{"compound": "rhombohedral ordered Cs0.5K0.5I", "space_group": "R-3m", "method": "r²SCAN+rVV10", "density [g cm⁻³]": 3.58, "decomposition energy ΔE_d (compound minus competing phases) [meV atom⁻¹]": 28, "E_coh [eV per atom]": 2.87}
{"compound": "monoclinic NbEuO4", "space_group": "P2/c", "method": "r2SCAN", "calculated energy gap [eV]": 0.70, "experiment": "NbEuO4 (monoclinic fergusonite, C2/c): band gap = 4.73 eV (powder, UV-vis diffuse reflectance)"}
{"compound": "trigonal TbK3As2", "space_group": "P-3m1", "method": "r²SCAN+rVV10", "remark": "4f levels left out", "calculated energy gap [eV]": 0.00}
{"compound": "hexagonal HgBaOSe", "space_group": "P63mc", "method": "r²SCAN+rVV10", "mean atomic volume [Å3/atom]": 25.2}
{"compound": "triclinic NHCl4", "space_group": "P-1", "method": "r²SCAN+D4", "density [g cm⁻³]": 1.93}
{"compound": "2H-WSe2", "space_group": "P63/mmc", "method": "r²SCAN+rVV10", "total magnetic moment per atom [μB per atom]": 0.00}
{"compound": "rhombohedral CuMn3Y2", "space_group": "R-3m", "method": "r²SCAN+rVV10", "magnetic moment enhancement for a volume increase of 1% [%]": 0.72}
{"compound": "tetragonal Be2AuN", "space_group": "I-42d", "method": "r2SCAN", "ΔE_f [eV per atom]": -0.51}
{"compound": "RaBa2Br6", "space_group": "P-62m", "method": "r²SCAN+rVV10", "mean atomic volume [Å3/atom]": 34.4}
{"compound": "C8H6O4S2", "space_group": "P-1", "method": "r²SCAN+D4", "mean atomic volume [Å3/atom]": 10.7}
{"compound": "monoclinic Fe4YBaO7", "space_group": "C2", "method": "r²SCAN+U", "maximum local magnetic moment [Bohr magnetons]": 3.54, "μ_0M_s [T]": 0.00, "FM stabilisation energy against the most favourable competing order [meV per magnetic atom]": -47}
{"compound": "rhombohedral Ag3Cs3P2", "space_group": "R-3m", "method": "r2SCAN", "calculated energy gap [eV]": 1.78}